## BaSr7In4O12Cl4 (#8)
r2SCAN+rVV10 results
shear modulus: 39 GPa
Young's modulus: 102 GPa

## tin niobium sulfide SnNbS2 (#14)
r2SCAN+rVV10 results
average volume per atom: 21 Å^3/atom
expt.: SnNbS2 (P63/mmc): volume 20.78 Å³/atom (diffraction)